First-principles data

We ran AM05 on rhombohedral MnHfF<sub>6</sub> [No. 148] (remark: without LO-TO splitting) and found that its highest optical phonon frequency at Γ is 647 1/cm. When AlB2-type ZrB2 [P6/mmm] (+3% shear strain between [0001] and [1-100]) is calculated with HISS, the calculated band gap E<sub>g</sub> is 0.00 eV. We ran r2SCAN meta-GGA on monoclinic V<sub>2</sub>NbC<sub>2</sub> [No. 15] and found that its E<sub>form</sub> is -0.61 eV/atom. We ran GGA-PBEsol on tetragonal Mg<sub>2</sub>Zr<sub>2</sub>Ga [No. 139] (remark: without LO-TO splitting) and found that its highest optical phonon frequency at Γ is 235 1/cm. When trigonal ZnGeSb [No. 164] is calculated with optPBE-vdW, the electronic density of states near the Fermi level (within about 0.2 eV) is 0.213 states/eV per atom. We ran GGA-PBEsol on Ba2SrSc [F-43m] and found that its E<sub>form</sub> is 0.27 eV/atom. We ran HSE06 hybrid DFT on yavapaiite-type BaGeP2O8 [C2/m] and found that its calculated direct gap E<sub>g</sub>,dir is 6.649 eV. When trigonal Ta<sub>2</sub>W<sub>3</sub>V<sub>4</sub> [No. 164] is calculated with MACE-MPA-0 (machine-learned potential), the E<sub>form</sub> is -0.05 eV/atom. We ran GGA-PBEsol on monoclinic K<sub>2</sub>YSbTe<sub>4</sub> [No. 10] and found that its static dielectric constant ε<sub>0</sub> is 22.5. When orthorhombic In<sub>3</sub>AlP<sub>3</sub>As [No. 25] is calculated with DFT-LDA, the E<sub>form</sub> is -0.30 eV/atom. When cubic indium monotelluride [No. 225] (-3% uniaxial strain along [111]) is calculated with BLYP (remark: without LO-TO splitting), the highest optical phonon frequency at Γ is 61 1/cm. We ran HSE06 hybrid DFT on monoclinic Y<sub>6</sub>C<sub>3</sub>Se<sub>2</sub>S [No. 12] (at 3 GPa) and found that its calculated band gap E<sub>g</sub> is 0.32 eV. When tetragonal gallium vanadate [No. 88] is calculated with PET-MAD-S 1.6 (machine-learned potential), the lowest zone-centre optic mode frequency (negative when imaginary) is 59.42 1/cm. When tetragonal SrZrO<sub>2</sub>Se [No. 99] is calculated with GGA-PBEsol, the static dielectric constant ε<sub>0</sub> is 15.5. When tetragonal TaCo<sub>2</sub>Ni [No. 123] is calculated with GGA-PBEsol, the lowest zone-centre optic mode frequency (negative when imaginary) is 162.4 1/cm. When monoclinic Sr<sub>6</sub>Te<sub>4</sub>SSe [No. 12] is calculated with PET-OMAD-S (machine-learned potential), the polycrystalline transverse sound velocity is 2.219 km s⁻¹ and the elastic Debye temperature θ<sub>D</sub> is 227.8 K. We ran LAK on α-tin [No. 227] and found that its volume is 38.0 A^3/atom. When it is measured, the volume is 34.19 Å³/atom (diffraction). We ran r2SCAN meta-GGA on tetragonal Mg<sub>3</sub>Sc<sub>4</sub>Hf [No. 123] and found that its electronic density of states near the Fermi level (within about 0.2 eV) is 0.933 states/eV per atom. When triclinic Y<sub>3</sub>Zr<sub>3</sub>Sb<sub>2</sub>As<sub>4</sub> [No. 2] is calculated with r2SCAN meta-GGA, the volumetric mass density is 6.292 g/cm3, the mean nearest-neighbour (NN) spacing is 2.781 Å, the unit-cell parameter a is 7.024 Å, the b-axis lattice constant is 7.033 Å, the cell length c is 7.065 Å and the average distance between Sb and its 6 nearest neighbours is 2.970 Å. We ran GGA-PBEsol on tetragonal Ti<sub>3</sub>Mo<sub>3</sub>C<sub>4</sub>N<sub>2</sub> [No. 99] and found that its volume is 9.8 A^3/atom. We ran SG4 on rhombohedral Ba<sub>2</sub>NI [No. 166] and found that its elastic Debye temperature θ<sub>D</sub> is 187.6 K. We ran HSEsol+SOC on tetragonal TiTaZn<sub>4</sub> [No. 123] (on the lattice of TiVZn4) and found that its calculated band gap E<sub>g</sub> is 0.00 eV. We ran MACE-MPA-0 (machine-learned potential) on Zr2TiSiO8 [Imm2] and found that its E<sub>form</sub> is -3.13 eV/atom. We ran r2SCAN meta-GGA on rhombohedral Cr<sub>2</sub>MoFe [No. 166] (remark: doubtful) and found that its volume is 12.6 A^3/atom.